1. Co8As3P in Pm: PET-OMat-S (machine-learned potential) shear modulus (Hill average) 54.34 GPa, Young's modulus (Hill average) 146.9 GPa, highest zone-centre vibration of the computed cell 420.6 cm⁻¹, energy of mixing from Co2P and Co2As in the Pnma structure 0.607 meV/atom
2. ScNbH2 in Pmmm, neutral H interstitial, 32-atom cell: WC density of states within about 0.4 eV of the Fermi level 0.446 states/eV per atom
3. zinc-blende gallium phosphide: revPBE calculated smallest direct gap 1.692 eV; vs measured: smallest direct gap 2.78 eV (E0 end point of the alloy series)
4. CsRbLu2Se4 in C2/m: DFT (PBE) lowest optical phonon at the zone centre (negative if imaginary) 51.57 cm⁻¹